Calculated properties

- hcp Cd (P63/mmc): DFT-r2SCAN V/N 22.0 Å³/atom [lab value: volume 21.59 Å³/atom (diffraction)]
- NiGa2 (P-3m1): DFT-r2SCAN (remark: doubtful) average Fermi velocity 6.529 10⁵ m/s
- zincblende CdSe: DFT-PBEsol lattice parameter a 6.090 Å, ρ 5.628 g/cm3, average nearest-neighbour interatomic distance 2.637 Å, smallest first-neighbour distance of selenium 2.637 Å, maximum distance from Se to its first-shell neighbors 2.637 Å [lab value: a = 6.052 Å (zincblende, 300 K), density 5.655 g/cm³ (zincblende, 300 K)]
- CaAl2Si2 (P-3m1): PET-OMAD-S (machine-learned potential) V/N 20.6 Å³/atom [lab value: volume 21.11 Å³/atom (diffraction)]
- 4H-Ag, -4.5% biaxial (0001) strain at constant perpendicular cell length: PET-OMat-S (machine-learned potential) E_strain 55.21 meV atom⁻¹, mean biaxial stress (tension positive) -12.70 GPa
- Cu2 Ta1 Ti1 (Pmmm): DFT-r2SCAN Voigt-Reuss-Hill Poisson ratio ν_VRH 0.354, longitudinal sound velocity vl (polycrystalline) 4.772 km s⁻¹, speed of sound (shear waves, polycrystal) 2.266 km s⁻¹, Debye temperature derived from elastic moduli 312.0 K
- wurtzite BeSe: LDA (VWN) calculated energy band gap 3.07 eV [lab value: BeSe (F-43m): band gap 4.0 eV]
- Hf1 Se2 (P21/c): DFT-PBE calculated smallest direct gap 0.904 eV [lab value: Hf1 Se2 (1T, P-3m1): smallest direct gap 2.02 eV (reflectivity)]